r²SCAN+SOC run on ZrTiSe4 (P2/m), electrons (remark: The undoped crystal's own electrons and holes change the coefficient by 10 μV/K or more up to 10²⁰ per cm³ at 300 K, up to 10²⁰ at 600 K and up to 10²¹ at 900 K, and the second set's often at heavier doping and lower temperature too. Those values, of which some even have their sign reversed, hang on the overlap, and on giving electrons and holes the same relaxation time. r2SCAN can close a real gap. HSE06 gives these bands a gap of 0.23 eV) finished: (PF/τ)_max (300 K) = 18 ×10¹⁰ W/(m K² s), (PF/τ)_max (600 K) = 47 ×10¹⁰ W/(m K² s), (PF/τ)_max (900 K) = 56 ×10¹⁰ W/(m K² s)
DFT (r2SCAN) run on Ca2HfO4 (Pbca, orthorhombic), at 300 K finished: phonon frequency at which cumulative κ_lat reaches 50% of the total = 66 cm⁻¹, phonon frequency at which cumulative κ_lat reaches 90% of the total = 210 cm⁻¹
HSE06+SOC run on Ca4GeSi (R-3m, rhombohedral), conduction electrons finished: thermoelectric power (TEP) at 300 K with doping of 1e+18 per cubic centimetre = -469 μV/K, thermoelectric power (TEP) at 300 K with doping of 1e+19 per cubic centimetre = -274 μV/K, thermoelectric power (TEP) at 300 K with doping of 1e+20 per cubic centimetre = -109 μV/K, thermoelectric power (TEP) at 300 K with doping of 1e+21 per cubic centimetre = -31 μV/K
DFT (r2SCAN) run on Sr2Pd2Al (Fdd2, orthorhombic) finished: Sr root mean square displacement (1D RMSD) at 298 K = 0.112 angstrom, Pd root mean square displacement (1D RMSD) at 298 K = 0.112 angstrom, Al root mean square displacement (1D RMSD) at 298 K = 0.105 angstrom
HSE06+SOC run on Nb2Rh2GaSb (I-42d, tetragonal), conduction electrons finished: thermoelectric power (TEP) at 900 K with doping of 1e+18 per cubic centimetre = -521 μV/K, thermoelectric power (TEP) at 900 K with doping of 1e+19 per cubic centimetre = -399 μV/K, thermoelectric power (TEP) at 900 K with doping of 1e+20 per cubic centimetre = -212 μV/K, thermoelectric power (TEP) at 900 K with doping of 1e+21 per cubic centimetre = -70 μV/K
DFT (r2SCAN) run on A-type Eu2O3, at 600 K finished: 50% thermal conductivity accumulation frequency at 100 nm grain size = 79 cm⁻¹, 90% thermal conductivity accumulation frequency at 100 nm grain size = 338 cm⁻¹
r²SCAN+U run on 2H-CuFeO2 (P63/mmc, hexagonal) (remark: without LO-TO splitting) finished: highest Γ-point phonon frequency = 727 cm⁻¹ [measured: CuFeO2 (delafossite 3R rhombohedral, R-3m): highest zone-centre phonon 692 cm⁻¹ (single crystal, 300 K, polarized micro-Raman)]
DFT (r2SCAN) run on K2IrH7 (C2/c) finished: theoretical direct band gap = 4.31 eV, theoretical band gap with SOC = 4.13 eV
r²SCAN+rVV10 and r²SCAN run on W2MoSe6 (P3m1, trigonal) finished: hole polaron coupling constant (Froehlich alpha) = 0.026, hole-polaron binding energy Eb = 0.89 meV, polaron mass for holes = 1.0 m0, average energy of the polar longitudinal-optic modes = 34 meV
r²SCAN+SOC run on PtGeSe (Pca21, orthorhombic), conduction electrons (remark: The undoped crystal's own electrons and holes change the coefficient by 10 μV/K or more up to 10¹⁸ per cm³ at 600 K and up to 10¹⁹ at 900 K, and the second set's often at heavier doping and lower temperature too. Those values hang on the gap, and on giving electrons and holes the same relaxation time. r2SCAN usually makes a gap too narrow. HSE06 gives these bands a gap of 0.86 eV) finished: peak τ-scaled power factor σS²/τ at 300 K under the constraint abs(S) ≥ 100 μV K⁻¹ = 6.6 ×10¹⁰ W/(m K² s), peak τ-scaled power factor σS²/τ at 600 K under the constraint abs(S) ≥ 100 μV K⁻¹ = 22 ×10¹⁰ W/(m K² s), peak τ-scaled power factor σS²/τ at 900 K under the constraint abs(S) ≥ 100 μV K⁻¹ = 48 ×10¹⁰ W/(m K² s)
HSE06+SOC run on SrGe4O9 (P321, trigonal), conduction electrons finished: (PF/τ)_max (300 K) = 2.6 ×10¹⁰ W/(m K² s), (PF/τ)_max (600 K) = 7.0 ×10¹⁰ W/(m K² s), (PF/τ)_max (900 K) = 13 ×10¹⁰ W/(m K² s)
PBEsol+SOC run on Pt5AlP (P4/mmm, tetragonal) finished: (1/ρ)(dρ/dT) at 300 K = 0.35 % per K, ρ(77 K) = 4.4 micro-ohm cm, lowest 8 nm nanowire resistivity among the three axes at 300 K = 51 micro-ohm cm, current-weighted average electron MFP ⟨ℓ⟩ at 300 K = 21 nm, Drude lifetime τD at T = 300 K = 28 fs, electronic thermal conductivity LσT at 300 K (Wiedemann–Franz) = 33 W m-1 K-1